Calculated properties

compound	symmetry	system	measured	theory	average volume per atom [Å^3/atom]
holmium oxyfluoride (HoOF)	F-43m	-	-	r²SCAN	12.7
Rb<sub>2</sub>NaVO<sub>4</sub>	P2<sub>1</sub>/m	-	-	r²SCAN	17.6
K<sub>3</sub>Cd<sub>2</sub>F<sub>7</sub>	Cmc2<sub>1</sub>	-	-	r2SCAN+rVV10	16.9
copper(I) hexafluoroarsenate (CuAsF<sub>6</sub>)	R-3	-	-	r²SCAN	12.9
Er<sub>2</sub>Ru<sub>2</sub>Tl	Cmmm	-	-	r²SCAN	22.4
beta-lead(II) oxide	-	-	volume 19.30 Å³/atom (diffraction)	r2SCAN+rVV10	19.2
CsPtGa	P4/nmm	-	-	GGA-PBE	37.9
Ni<sub>3</sub>OsIr<sub>4</sub>	P-4m2	-	-	r²SCAN	12.9
Cu<sub>2</sub>HfGeS<sub>4</sub>	Cm	-	-	r²SCAN	18.4
YBeGe	P6<sub>3</sub>/mmc	-	-	r2SCAN+rVV10	17.8
LuNiC<sub>2</sub>	Amm2	-	-	r2SCAN+rVV10	11.3
Pb3TiO6	R3	-	-	r²SCAN	13.8
wurtzite BAs	P63mc	-	BAs (F-43m): volume 13.63 Å³/atom (diffraction)	r²SCAN	13.7
SrBeSi2N4	P-62c	-	-	r²SCAN	12.1
Li<sub>11</sub>Rh<sub>7</sub>Pt<sub>4</sub>Ga<sub>22</sub>	C2/m	-	-	r²SCAN	13.8
LaCoGe	P4/nmm	no spin	LaCoGe (P4/nmm): volume 20.60 Å³/atom (diffraction)	r²SCAN	20.7